In the lab, bulk Pd0.5Co0.5 (alloy) shows a band gap of 0 eV (metallic, no gap). At the PBEsol level, the (100) surface of CoPd (Pmmn) (4.0 Å film) shows a theoretical energy gap of 0.00 eV.

As measured, MgAg (Pm-3m) has a volume of 17.64 Å³/atom (diffraction). At the PBE level, B2 MgAg (Pm-3m) shows a V/N of 18.5 Å3/atom.

According to PBEsol, a (110)-oriented surface of orthorhombic gallium(III) phosphate (No. 20) (9.9 Å slab) has an IP of 8.12 eV.

According to PET-OMat-S (machine-learned potential), N<sub>B</sub> in cubic lanthanum hexaboride (No. 221) (1/24 substitution) has an energy of substitution of 2.31 eV.

According to PBE, a (010)-oriented surface of orthorhombic InGaN<sub>2</sub> (No. 26) (17.7 Å slab) has a mean NN distance of 2.010 angstrom, a film thickness measured between the outermost atomic centers of 15.61 angstrom and a shortest interatomic distance d<sub>min</sub> of 1.956 angstrom.

At the rev-vdW-DF2 level, a (11-20)-oriented surface of hcp metallic silver (No. 194) (8.8 Å slab) (remark: doubtful) shows a DOS within ~0.2 eV of E<sub>F</sub> of 0.202 states/eV per atom.

At the LDA level, a (010)-oriented surface of orthorhombic PdNiGe<sub>2</sub> (No. 26) (11.9 Å slab) shows a work function Φ of 4.61 eV.

At the r²SCAN+D3(BJ) level, a two-dimensional (2D) nanosheet of tetragonal zinc(II) iodide (No. 137) (number of layers: 3) shows an electron affinity of 3.21 eV.

According to PBEsol, O<sub>N</sub> (site 3 of 4) in rhombohedral ZrHf<sub>2</sub>N<sub>4</sub> (No. 160) (6.25% O substitution) has a length of lattice vector a of 6.370 angstrom, a c-axis lattice parameter of 15.68 angstrom, an average distance from the dopant site to its 4 nearest neighbors of 2.209 angstrom and a relative change in volume per atom of -0.241 %.

According to PBE, Zn substituting for B in GaBP2 (R3m) (under +1.6% of biaxial strain in the (0001) plane ({111} on the underlying cubic axes), 14.3% Zn) has a length of lattice vector a of 3.602 angstrom, a c-axis lattice parameter of 17.91 angstrom, an average distance from the dopant site to its 4 nearest neighbors of 2.376 angstrom and a relative change in volume per atom of 1.499 %.

Measurements on CuS (P63/mmc) find a = 3.808, c = 16.463 Å (hexagonal). According to PBE, covellite CuS (P63/mmc) has a length of lattice vector a of 3.809 angstrom and a c-axis lattice parameter of 16.50 angstrom.

At the PET-OMAD-S+D3(BJ) (machine-learned potential) level, a (100)-oriented surface of monoclinic sodium sulfhydrate (No. 11) (11.3 Å slab) shows a surface energy per unit area of 0.49 J/m².